SbTe3 in Im-3m, no. 229 / r2SCAN+rVV10 / magnetic moment 0.00 μB per atom
HfTi4Mn2 in R-3m, (01-15) surface / DFT-r2SCAN / work function 3.69 eV
SnMoSe5 in P1, no. 1 / r2SCAN+rVV10 / density 5.83 g/cm³ / energy above competing phases 27 meV/atom / cohesive energy 3.77 eV/atom
NiCoMoS4 in P1 / r2SCAN+rVV10 / calculated band gap 0.00 eV
3R-NbSe2 in R3m / r2SCAN+rVV10 / formation energy -1.01 eV per atom
tetragonal NaTaO3 in P4/mbm / DFT-r2SCAN / density 7.05 g/cm³ / energy above competing phases 9 meV/atom / cohesive energy 6.38 eV/atom; vs lab value: NaTaO3 (Pnma): density = 7.127 g/cm³ (single crystal)
Rh2GaAs in Pmn21 / DFT-r2SCAN / density 9.63 g/cm³ / energy above competing phases 65 meV/atom / cohesive energy 4.72 eV/atom / states at Fermi level 0.39 per eV per atom
Li7O3 in P63/mmc, no. 194 / DFT-r2SCAN / formation energy -1.59 eV per atom
Fe4Be3Si in I4/mcm, (213) surface / DFT-PBEsol / surface energy 2.64 J/m²
In3Te4Br in C2, no. 5 / rev-vdW-DF2 / density 5.34 g/cm³ / energy above competing phases 49 meV/atom
LaV3O6 in C2221, no. 20 / r2SCAN+U / formation energy -2.83 eV per atom
tetragonal MnCuAs in P4/nmm / r2SCAN+rVV10 / formation energy -0.17 eV per atom
tungsten mononitride (WN) in Pm-3m, no. 221 / DFT-r2SCAN / volume 11.5 Å³ per atom; vs lab value: WN (P-6m2): volume = 10.23 Å³/atom (diffraction)
YAl3S6 in Ibam, no. 72 / DFT-r2SCAN / formation energy -1.55 eV per atom
CrHf3N5 in C2/m, no. 12 / DFT-r2SCAN / formation energy -1.61 eV per atom
Ba2NiGe2P5 in P1, no. 1 / DFT-r2SCAN / volume 23.5 Å³ per atom